Calculated properties

1. Bi2GeTe4 (space group R-3m): r2SCAN+rVV10 bulk modulus 32 GPa
2. Sr3Ga2P4 (space group C2/c): DFT-r2SCAN bulk modulus 54 GPa
3. SrAu4Zn (space group P-6m2): DFT-r2SCAN bulk modulus 95 GPa
4. AuMo3Te3 (space group P63/m): r2SCAN+rVV10 bulk modulus 53 GPa
5. CuBe2GaSe4 (space group I-4): r2SCAN+rVV10 bulk modulus 78 GPa
6. HfTeS (space group C2/m): DFT-PBEsol bulk modulus 24 GPa
7. SrAcGaTiO6 (space group F-43m): DFT-r2SCAN bulk modulus 189 GPa
8. La2Rh2O7 (space group Fd-3m): DFT-r2SCAN bulk modulus 189 GPa
9. WC-type vanadium nitride: DFT-r2SCAN bulk modulus 358 GPa; vs experiment: VN (Fm-3m): bulk modulus = 267.7 GPa (film, from elastic constants measured by line-focus acoustic microscopy)
10. Cs7TlNi8Cr12O48 (space group R3): r2SCAN+U bulk modulus 57 GPa
11. Nb3V5O20 (space group P4/n): r2SCAN+U bulk modulus 42 GPa
12. Cu2CdGeSe2S2 (space group C2): DFT-r2SCAN bulk modulus 70 GPa
13. ordered Ta1.5Nb1.5VIr4Ge4 (space group P-4): DFT-r2SCAN bulk modulus 208 GPa
14. ordered Zr4B6Se0.5S0.5 (space group P-6m2): DFT-r2SCAN bulk modulus 216 GPa
15. KBaGeNbO6 (space group F-43m): DFT-r2SCAN bulk modulus 187 GPa
16. Li5MgN4 (space group P4/m): DFT-r2SCAN bulk modulus 80 GPa
17. 2H-LiNbSe2 (space group P63/mmc): r2SCAN+rVV10 bulk modulus 75 GPa
18. TiSi2O6 (space group C2): DFT-r2SCAN bulk modulus 23 GPa
19. Gd2CoIrB4 (space group P21/m): r2SCAN+rVV10 bulk modulus 174 GPa
20. LiAlSb4O8 (space group P-4b2): DFT-r2SCAN bulk modulus 59 GPa
21. Cs2Tl2NiSn2Te9 (space group Fmmm): r2SCAN+rVV10 bulk modulus 22 GPa
22. CsCu3S3 (space group Pm-3n): DFT-r2SCAN bulk modulus 70 GPa
23. ZnGa2SiAs4 (space group I-42m): DFT-r2SCAN bulk modulus 75 GPa
24. Cs2MgHg2Te4 (space group C2/c): r2SCAN+rVV10 bulk modulus 20 GPa